{"formula": "HfSnS4", "sg": "P-4m2", "xc": "vdW-DF", "lowest optical phonon at the zone centre (negative if imaginary) [cm⁻¹]": 52.10}
{"formula": "HfSiC2", "sg": "R3m", "xc": "PET-OMat-S (machine-learned potential)", "remark": "doubtful: the cell is unstable against strain in DFT", "bulk modulus [GPa]": 159}
{"formula": "PtGe", "sg": "P63mc", "xc": "MS2", "density of states within about 0.2 eV of the Fermi level [states/eV per atom]": 0.353, "mean Fermi velocity [10⁵ m/s]": 8.871}
{"formula": "CuHFCl", "sg": "R3m", "case": "-1% biaxial strain in the (0001) plane", "xc": "PBE+D3(BJ)", "remark": "doubtful", "hole mass (harmonic mean over directions) [m_e]": 0.881}
{"formula": "AgGaSSe", "sg": "P3m1", "xc": "HSE06 hybrid DFT", "calculated band gap [eV]": 0.00, "measured": "AgGaSSe (alloy, I-42d): band gap 2.33 eV (nanostructure, UV-vis absorption edge extrapolation)"}
{"formula": "HgPbAsBi", "sg": "R3m", "xc": "GGA-PBE", "density of states within about 0.2 eV of the Fermi level [states/eV per atom]": 0.495, "mean Fermi velocity [10⁵ m/s]": 4.158}
{"formula": "ordered HgS0.5Se0.5", "sg": "P4/nmm", "xc": "GGA-PBEsol", "volume [Å³ per atom]": 21.7}
{"formula": "ScInN2", "sg": "P3m1", "case": "-3% biaxial strain in the (0001) plane, other dimensions held", "xc": "PET-OMAD-S (machine-learned potential)", "energy relative to the unstrained cell [meV/atom]": 29.83, "mean in-plane stress, positive in tension [GPa]": -11.34}